crystal	space group	system	functional	remark	result	experiment
tetragonal CdP2	I4_122	-	WC	-	harmonic mean of the directional hole effective masses 0.546 m₀	-
monoclinic IrLi2O3	C2/m	+3% strain along [001], no Poisson relaxation	PBEsol	-	magnetization M 0.2 μB/atom	-
monoclinic Cu2O2Pb	C2/c	-2.25% biaxial strain parallel to (001)	revPBE+D3(BJ)	-	calculated smallest direct gap 0.730 eV	unstrained Cu2O2Pb (C2/c): band gap 1.7 eV (powder, optical measurement)
orthorhombic Hf2InKSe6	Amm2	-	PBE	-	calculated VBM–CBM gap 0.0 eV	-
LuIn2GaO6	R3	-	PBE	doubtful	harmonic mean of the directional hole effective masses 2.173 m₀	-
orthorhombic O3Pb2SSr2	Fmm2	-0.8% biaxial strain parallel to (001)	LDA	-	calculated smallest direct gap 0.706 eV	-
TiCo2Al	P4/mmm	-3% uniaxial strain along [001]	PBEsol	-	calculated VBM–CBM gap 0.0 eV	-
trigonal SSeTi	P3m1	-	PBE+D3(BJ)	-	mass per unit volume 4.554 g/cm³; average nearest-neighbor distance 2.449 Å; lattice parameter along the a axis 3.416 Å; unit cell dimension c 5.734 Å; mean Ti-site bond distance (CN = 6) 2.476 Å	-
tetragonal AgAl6AuLa2	P4mm	+2% uniaxial deformation along [010]	PBEsol	-	lattice parameter along the a axis 4.377 Å; unit cell dimension c 10.86 Å; mass per unit volume 5.945 g/cm³; average nearest-neighbor distance 2.668 Å; distance from aluminum to the closest atom in its first coordination shell 2.487 Å; distance from aluminum to the furthest atom in its first coordination sphere 2.711 Å	-
zinc-blende Si0.5Sn0.5	-	-	MS2	-	effective mass of electrons 0.27 m₀	-
orthorhombic ordered SnS0.75Se0.25	Imm2	-3% strain along [100], no Poisson relaxation	rev-vdW-DF2	-	average nearest-neighbor distance 2.648 Å; distance from sulfur to the closest atom in its first coordination shell 2.615 Å; distance from sulfur to the furthest atom in its first coordination sphere 2.905 Å	-
wurtzite MgO	P6_3mc	+1.5% biaxial strain parallel to (11-20)	PBEsol	-	lowest zone-centre optic mode frequency (negative when imaginary) 181.2 cm-1	-
rhombohedral AgAl2Cu4Ni	R3m	-	PBEsol	-	DOS within ~0.2 eV of EF 0.306 states/eV per atom	-
rhombohedral AlBi2O6Sc	R3	-	MACE-MPA-0 (machine-learned potential)	-	bulk modulus B 94 GPa	-
2H-Ag	-	(0001) in-plane biaxial strain of +3%, no out-of-plane cell relaxation	PET-OMat-S (machine-learned potential)	-	strain energy Es 17.36 meV per atom; mean in-plane stress (negative in compression) 4.700 GPa	-
trigonal Cd3Se2Te4Zn3	P3m1	+2% uniaxial deformation along [1-100]	SevenNet-0 (machine-learned potential)	-	cell volume per atom 31 Å3/atom	-
CuPt-type GaAs0.5Sb0.5	-	-1.5% biaxial strain parallel to (0001)	LDA	-	DOS within ~0.2 eV of EF 0.021 states/eV per atom; strain energy Es 5.084 meV per atom; mean in-plane stress (negative in compression) -2.241 GPa	-
cubic ordered Sc0.75In0.25N	Pm-3m	pressurized to 5 GPa	MACE-MPA-0 (machine-learned potential)	-	cell volume per atom 12 Å3/atom	-
Li2HfMoO6	R3	-	HSE06@PBE	-	calculated smallest direct gap 4.434 eV	-
monoclinic BiCrMoSb3	Pm	-	PBEsol	-	DOS within ~0.2 eV of EF 0.829 states/eV per atom; spin polarization P close to the Fermi level -22.19 %; maximum local spin moment 2.596 μ_B	-
triclinic ordered Ga0.5Al0.5As	P1	-	GFN1-xTB (tight binding)	-	cell volume per atom 23 Å3/atom	-
V2STe2	P-6m2	spins alternating (0001) planes	optB86b-vdW	doubtful: it includes the strain energy of another functional's geometry	total energy referenced to the ferromagnetically initialised calculation 0.23 meV per V atom	-
In3TeSeS	Cm	+1% biaxial strain in the (100) plane	PBE+D3(BJ)	-	harmonic mean of the directional hole effective masses 0.225 m₀; strain energy Es 0.872 meV per atom; mean in-plane stress (negative in compression) 0.443 GPa	-
Fe3Si	Pm-3m	-	PBE	-	DOS within ~0.2 eV of EF 0.697 states/eV per atom; ⟨vF⟩ 2.673 10⁵ m/s; spin polarization P close to the Fermi level -60.03 %; maximum local spin moment 2.168 μ_B	Fe3Si (DO3 ordered, Fm-3m): ordered moment 1.35 μB (for Fe, polarized neutron diffraction)
hexagonal Si2W	-	-	PBEsol	doubtful: it includes the strain energy of another functional's geometry	ΔE relative to the MoSi2-type structure 67.95 meV per atom	-
orthorhombic ordered Ge0.25Si0.75O2	Pmmm	-1% uniaxial deformation along [001]	SCAN	-	effective mass of electrons 0.44 m₀	-
trigonal AuGaSSe	P3m1	-	LDA	-	DOS within ~0.2 eV of EF 0.210 states/eV per atom; ⟨vF⟩ 3.081 10⁵ m/s	-
monoclinic CoPtRu2Si4	Pm	-	MS2	doubtful: it includes the strain energy of another functional's geometry	ΔEf -0.5 eV atom⁻¹	-
cubic GaSiV6	Pm-3	-	PBEsol	-	cell volume per atom 13 Å3/atom	-
orthorhombic ordered Cd0.5Zn0.5F2	Cmmm	-	GW (G0W0 from PBE)	-	calculated smallest direct gap 6.112 eV	-
monoclinic MgS3Ti	Cm	-	PBEsol	-	ΔEf -1.3 eV atom⁻¹	-
orthorhombic B8OsRh3	Amm2	-2.4% biaxial strain parallel to (001)	LDA	-	cell volume per atom 9 Å3/atom	-